Simulation summary

half-Heusler TiPtGe (+1.5% uniaxial strain along [110]) was studied in PET-MAD-S 1.6 (machine-learned potential), where its V/N equals 18 A^3/atom.

Within r2SCAN, Ba2Zn7Tl in P-4m2 is found to have a V/N of 23 A^3/atom.

Ca2SnGeO6 in I4/m was studied in LDA, where its V/N equals 11 A^3/atom.

Within MACE-MPA-0 (machine-learned potential), Pb4Cu4TeSSe4 in P-1 (+1.2% biaxial strain in the (100) plane) is found to have a V/N of 25 A^3/atom.

Within rev-vdW-DF2, SnSi4C3Ge2 in Imm2 (+1% biaxial strain in the (100) plane) is found to have a V/N of 16 A^3/atom.

Zr6PdSe2 in P-62m (at 15 GPa) was studied in HSE06, where its V/N equals 18 A^3/atom.

Ni2In in Cmcm was studied in r2SCAN, where its V/N equals 14 A^3/atom. Measurements on Ni2In (P63/mmc) find a volume of 13.56 Å³/atom (diffraction).

Rb2LaBiS4 in P2/m (at 1 GPa) was studied in PBEsol, where its V/N equals 28 A^3/atom.

MoFeB2 in Pnma was studied in PET-OMat-S (machine-learned potential), where its V/N equals 9 A^3/atom.

Within MACE-MPA-0+D3(BJ) (machine-learned potential), ε-indium monoselenide (+3.6% uniaxial strain along [11-20]) is found to have a V/N of 31 A^3/atom.

Within r2SCAN, Ru2PtPdNi4 in Pmm2 (-2% biaxial strain in the (010) plane) is found to have a V/N of 12 A^3/atom.

Within PBEsol, Pd3PtNi6 in Pm (Pm order with 18% unlike pairs) is found to have a V/N of 12 A^3/atom.